Calculated properties

We ran r2SCAN meta-GGA on monoclinic AgHg2LuSe2S2 (#8) and found that its min. optical phonon freq. at Γ (imag. as negative) is 18.16 1/cm.
When cubic InPO4 (#216) is calculated with DFT (PBEsol), the B0 is 96 GPa. In the lab, InPO4 (Cmcm) shows a bulk modulus of 97 GPa (powder, synchrotron XRD in a diamond anvil cell).
We ran PET-MAD-S 1.6 (machine-learned potential) on cubic MgTiRuIr (#216) (under biaxial strain of -2% in the (111) plane) and found that its mean atomic volume is 14.2 Å³/atom.
When MgAl2O4 spinel (#227) (under biaxial strain of -0.8% in the (111) plane) is calculated with HSE06 hybrid DFT, the calculated direct gap Eg,dir is 7.312 eV.
We ran DFT (PBEsol) on monoclinic Mg6IrRh2Cu3 (#12) (remark: without LO-TO splitting) and found that its highest Γ-point phonon frequency is 337 1/cm.
We ran DFT (PBEsol) on LiNbO3-type LiTaO3 (+1.5% strain applied along the [0001] axis) and found that its calculated VBM–CBM gap is 3.75 eV. In experiments on unstrained LiTaO3 (R3c), the band gap is 4.8 eV (powder, UV-vis diffuse reflectance).
When monoclinic Au2CaSnS3Te (#8) is calculated with r2SCAN meta-GGA, the min. optical phonon freq. at Γ (imag. as negative) is 30.84 1/cm.
We ran HSE06 hybrid DFT on triclinic AgCuCdSnSeS3 (#1) (under biaxial strain of -3% in the (010) plane) and found that its calculated VBM–CBM gap is 1.13 eV.